Computed values

Sn₂Sr (Pnma); PBEsol; electronic DOS in a window of about ±0.4 eV centered on the Fermi energy 0.330 states/eV per atom; ω_max(Γ) of the simulation cell 175.4 1/cm
ReTiMo2Te8 (Pmm2); r2SCAN; electronic DOS in a window of about ±0.4 eV centered on the Fermi energy 0.475 states/eV per atom; spin polarisation in the vicinity of the Fermi level 9.60 %; largest atomic spin magnetic moment 0.544 μB
Ti2NbSi2 (P4/mbm), +3% uniaxial strain along [110], other dimensions held; PBEsol; electronic DOS in a window of about ±0.2 eV centered on the Fermi energy 0.478 states/eV per atom; E(ε) − E(0) 13.65 meV atom⁻¹; uniaxial normal stress (compression negative) 9.249 GPa
TiIr2Au (P4/mmm), on the lattice of TiIr2Cu; WC; electronic DOS in a window of about ±0.2 eV centered on the Fermi energy 0.560 states/eV per atom; average Fermi velocity 4.329 10⁵ m/s
NbAu₃Se₂STe (Cm); HISS; aggregate compressional wave velocity VP 2.800 km/s; transverse elastic wave velocity in the polycrystal 1.595 km/s; elastic-constant Debye temperature TD 173.5 K
LaIrZn (P-6m2), +2.4% uniaxial strain along [1-100]; PBEsol (remark: without LO-TO splitting); highest-frequency Γ mode without LO–TO splitting 229 1/cm
Sr₃PBr₃ (Pm-3m); HISS; computed minimum direct band gap 2.583 eV; mh* (harmonic average over directions) 0.459 m_e; shear modulus (VRH average) 21.83 GPa; Young's modulus (Voigt–Reuss–Hill average) 53.98 GPa; elastic constant C11 81.91 GPa; elastic constant C12 10.25 GPa
SnMoO₄ (P2₁3), +1.5% equibiaxial strain in (001); mTASK; computed electronic band gap 3.77 eV
PdNi₂Sc₉ (Immm); PET-OMat-S (machine-learned potential); bulk modulus 63 GPa
SnPtBa (P-6m2); PBEsol; volumetric mass density 8.709 g/cm3; ⟨dNN⟩ 2.954 Å; lattice parameter along the a axis 4.608 Å; c-axis lattice parameter 4.677 Å; average distance from the Pt site to its 3 nearest neighbors 2.661 Å
BaCoAsO6 (P312), on the lattice of BaRhAsO6; PBEsol+DMFT; largest persistent d-electron local moment in the paramagnet 1.946 μB; maximum instantaneous local moment of a d shell 2.316 μB
SrTiPt (P4/nmm); SevenNet-l3i5 (machine-learned potential); elastic constant C44 15.96 GPa; Hill-averaged Poisson ratio 0.434; aggregate compressional wave velocity VP 2.954 km/s; transverse elastic wave velocity in the polycrystal 1.008 km/s; elastic-constant Debye temperature TD 118.0 K
ZnMg₂O₃ (P4/nmm); r2SCAN; computed electronic band gap 2.96 eV
In5SnBi3Te (P1); r2SCAN; volumetric mass density 6.364 g/cm3; ⟨dNN⟩ 2.864 Å; lattice parameter along the a axis 6.708 Å; b lattice parameter 8.214 Å; c-axis lattice parameter 8.221 Å; mean Bi–neighbor distance (4 nearest neighbors) 2.923 Å
ZnCd₂BeTe₄ (R3m); LAK (remark: doubtful: it includes the strain energy of another functional's geometry); formation energy per atom -0.47 eV/atom
Ga2AlN2As (Imm2); HSE06; computed electronic band gap 0.00 eV
In₂NP (P3m1), +1.5% equibiaxial strain in (0001); HSE06; average volume per atom 20.6 Å³ per atom
Co₅AlTa₂ (C222), +2.4% strain applied along the [100] axis; PBEsol (remark: without LO-TO splitting); highest-frequency Γ mode without LO–TO splitting 386 1/cm
AlV₂ (Cmcm), at 9 GPa; HSE06; electronic DOS in a window of about ±0.2 eV centered on the Fermi energy 0.533 states/eV per atom
WCs₃O₃F₃ (R3); r2SCAN; average volume per atom 21.6 Å³ per atom
HfBaP₂ (R-3m); HSE06; lowest q = 0 optical phonon frequency ν_opt (minus sign if imaginary) 83.00 1/cm
Al₅RhTi (P4/mmm); r2SCAN; formation energy per atom -0.61 eV/atom
TaRbSe₂ (P-6m2); TASK (remark: doubtful); average electron effective mass 0.33 m_e
Cd2MnS3 (P63mc), +3% biaxial strain in the (11-20) plane; WC (remark: not the ground state); largest atomic spin magnetic moment 4.565 μB
ThCaBr₆ (C2/m); PET-MAD-S 1.6+D3(BJ) (machine-learned potential); shear modulus (VRH average) 9.34 GPa; Young's modulus (Voigt–Reuss–Hill average) 23.39 GPa; ω_max(Γ) of the simulation cell 221.1 1/cm; Hill-averaged Poisson ratio 0.252
Ga₃InP₃Sb (Pm), under +2.25% shear between [010] and [100]; SCAN (remark: doubtful: the gap is so narrow that the bands may be crossed or inverted); computed minimum direct band gap 0.118 eV
VCs₂F₄ (I4/mmm); HSE06; total magnetic moment per atom 0.00 Bohr magnetons per atom
MnF₂Cl₂ (P2/c), at 4.5 GPa; vdW-DF2; average volume per atom 16.5 Å³ per atom
Cd₄Sr₄SiGe₃ (I4mm), lattice fixed to that of Ca₄Cd₄SiGe₃; r²SCAN+SOC; electronic DOS in a window of about ±0.4 eV centered on the Fermi energy 0.196 states/eV per atom
In₂Sb₂Te₅Se (Pm); BEEF-vdW; average volume per atom 33.6 Å³ per atom
zinc-blende aluminum nitride; PBEsol (remark: without LO-TO splitting); highest-frequency Γ mode without LO–TO splitting 651 1/cm; vs lab value: AlN (F-43m): highest zone-centre phonon 646 cm⁻¹ (film, infrared spectroscopic ellipsometry)
Ta₂Hf₂CN₃ (Pmmm); rev-vdW-DF2; computed electronic band gap 0.00 eV